compound; symmetry; system; method; remark; ionization energy [eV]; experiment
zinc blende aluminum antimonide; -; (110) face, 17.6 Å film; RPBE; -; 4.8; ionisation energy 5.22 eV (single crystal, (110) face, 2e+17 carriers per cm³, 300 K, p-type, photoemission threshold)
GaAlN2; No. 156; (11-20) face, 6.3 Å film; r²SCAN; -; 6.0; -
B3AlN4; P3m1; (11-20) surface, 5.4 Å film; HSE06@PBE; -; 6.4; -
cuprite copper(I) oxide; -; (111) face, 7.3 Å film; HSE; -; 5.7; ionisation energy 5.78 eV ((111) face, 90 K, 6 eV laser photoemission)
CdTe; -; (110) film, about 12 Å thick, with S for the outermost Te; r²SCAN; -; 5.6; -
BaAu2PbO4; No. 12; (010) face, 7.6 Å film; PW91; -; 4.6; -
Al5InN6; No. 157; (10-10) face, 14.4 Å film; r²SCAN; -; 6.2; -
GaAlS3; No. 8; (010) face, 5.4 Å film; PBE+D3(BJ); -; 5.7; -
Ga5As4Sb; Imm2; (100) surface, 6.1 Å film; GGA-PBEsol; -; 4.9; -
W2MoS3Se3; No. 8; sheet, 1 layer; LDA; doubtful; 5.8; -
WMoSe4; Pm; sheet, 2 layers; HSE06@PBE; doubtful; 5.2; -
LiCaGaAs2; No. 156; (11-20) face, 6.2 Å film; LDA; -; 4.6; -
In2TeSe; -; sheet; PBE+D3(BJ); doubtful; 5.3; -
MoSeTe; No. 12; sheet, 2 layers; PBE+D3(BJ); -; 4.9; -
SnGeO4; No. 14; (010) face, 7.0 Å film; revPBE; -; 7.7; -
alpha-cristobalite silica; -; (001) face, 8.8 Å film; r²SCAN; -; 8.4; SiO2 (amorphous): ionisation energy 9.4 eV